Calculations on NbCo3Ge2 (space group P6_3/mmc, #194) with SOGGA yield a DOS near EF (about ±0.4 eV) of 0.716 states/eV per atom, a degree of spin polarisation around EF of 2.80 % and a largest atomic spin magnetic moment of 0.060 Bohr magnetons.
Calculations on Cu2HgSnTe4 (space group I-42m) (-2.4% uniaxial strain along [001]) with DFT-PBEsol yield a volume per atom of 29.4 Å3/atom.
Calculations on Ga2Al2NP3 (space group P3m1, #156) with DFT-r2SCAN yield a volume per atom of 17.7 Å3/atom.
Calculations on CHN5O3 (space group Cc, #9) (-0.8% axial strain in the [001] direction) with mTASK (remark: doubtful) yield a harmonic average of the effective mass of holes over crystal directions of 5.201 m₀.
With DFT-PBEsol, we obtain for FeCoPd4Mn10 (space group C2/m, #12) (remark: doubtful) a magnetic moment per atom of 0.69 μ_B/atom.
Calculations on SrCaIrGaO6 (space group Cm, #8) (+1% axial strain in the [001] direction) with DFT-r2SCAN yield a magnetic moment per atom of 0.20 μ_B/atom.
Calculations on GeMn2F6 (space group P-31m, #162) with MACE-MPA-0 (machine-learned potential) yield a volume per atom of 14.9 Å3/atom.
With DFT-HSE06, we obtain for LaAlTa2O8 (space group P2, #3) a calculated smallest direct gap of 5.365 eV and a median ħω of optical transitions of 9.950 eV.
With PET-OMat-S (machine-learned potential), we obtain for Mg7P3 (space group P6_3mc, #186) a volume per atom of 19.8 Å3/atom.
Calculations on ordered HgS0.2Se0.2Te0.6 (space group R3m, #160) (under biaxial strain of -1.6% in the (0001) plane) with DFT-PBEsol yield a calculated band gap Eg of 0.00 eV.
With DFT-HSE06, we obtain for ZrFeS2 (space group Pmma) (remark: not the ground state) a largest atomic spin magnetic moment of 3.134 Bohr magnetons.
With rVV10, we obtain for C4MnNO5 (space group C2/c, #15) a volume per atom of 15.0 Å3/atom.
Calculations on Ta7Co (space group Pm-3, #200) (under biaxial strain of +1.5% in the (001) plane) with DFT-r2SCAN yield a DOS near EF (about ±0.2 eV) of 0.914 states/eV per atom, a strain energy per atom of 8.029 meV atom⁻¹ and an average in-plane stress (σxx + σyy)/2 (tensile > 0) of 5.077 GPa.
Calculations on MnNbCo4 (space group F-43m, #216) with DFT-r2SCAN yield a volume per atom of 12.4 Å3/atom.
Calculations on TiCo2As2 (space group P-3m1, #164) (+1.5% axial strain in the [1-100] direction) with DFT-HSE06 yield a DOS near EF (about ±0.2 eV) of 0.365 states/eV per atom.
With r2SCAN+SOC, we obtain for ZrPo (space group P6_3/mmc, #194) (+0.5% axial strain in the [1-100] direction) (remark: doubtful) an average band velocity magnitude at EF of 3.519 10⁵ m/s.
Calculations on Na4Y2ScInS8 (space group C2/m, #12) with MACE-MPA-0 (machine-learned potential) yield a volume per atom of 22.2 Å3/atom.
Calculations on GeP (space group Cmc2_1, #36) with HSE06+D3(BJ) yield a calculated band gap Eg of 1.38 eV. Measurements on GeP (C2/m) find a band gap of 0.9 eV.
With DFT-r2SCAN, we obtain for ordered Ge0.5Si0.5O2 (space group P-42_1m, #113) (under biaxial strain of +1.6% in the (001) plane) an out-of-plane strain ε⊥ for the (001) orientation of -0.840 %.
Calculations on spinel ZnGa2O4 (space group Fd-3m, #227) (under biaxial strain of +1.5% in the (001) plane) with TASK yield a conduction-band effective mass of 0.29 m₀.
Calculations on SrAl6 (space group P4/mmm, #123) with rMS-RPBEl yield a calculated band gap Eg of 0.00 eV.
With DFT-PBEsol, we obtain for KTlCdSnSe4 (space group I222) a ΘD (elastic) of 167.1 K.
Calculations on GeSi10C3 (space group R3m) with rev-vdW-DF2 yield an a of 3.644 angstrom, a length of lattice vector c of 61.99 angstrom, a density ρ of 2.722 g/cm^3 and a mean nearest-neighbor separation of 2.111 angstrom.
Calculations on W2Ir3Co3 (space group P-6m2, #187) (under biaxial strain of +1.5% in the (11-20) plane) with DFT-PBEsol yield an out-of-plane strain ε⊥ for the (11-20) orientation of -0.955 %.
Calculations on CsAcTe2 (space group P6_3/mmc, #194) with DFT-HSE06 yield a calculated band gap Eg of 2.63 eV.
With MACE-MPA-0 (machine-learned potential), we obtain for Y5C (space group R-3m, #166) (+1.2% axial strain in the [1-100] direction) a volume per atom of 27.9 Å3/atom.
With PBEsol+DMFT, we obtain for Ti3VO8 (space group Immm) (+1.5% biaxial strain in the (100) plane) a maximum PM-phase persistent d-shell moment of 0.959 Bohr magnetons and a max. instantaneous d moment of 1.538 Bohr magnetons.
With DFT (LDA), we obtain for KNiRhCl6 (space group P-31m, #162) (remark: doubtful: it includes the strain energy of another functional's geometry) an energy relative to the P312 ordering of 66.28 meV atom⁻¹.
Calculations on WC-type ZrTe (+1.2% axial strain in the [11-20] direction) with r2SCAN-L yield a volume per atom of 24.5 Å3/atom. When unstrained ZrTe (P-6m2) is measured, the volume is 23.68 Å³/atom (diffraction).
Calculations on KGaBr6 (space group P1, #1) (-3% axial strain in the [001] direction) with DFT-HSE06 yield a calculated band gap Eg of 3.38 eV.
Calculations on V2CoMg (space group F-43m, #216) with DFT-PBEsol yield a volume per atom of 13.3 Å3/atom.
Calculations on ordered ZnS0.625Se0.25Te0.125 (space group P3m1, #156) (under biaxial strain of +0.75% in the (0001) plane) with Stillinger-Weber (force field) yield a volume per atom of 22.0 Å3/atom.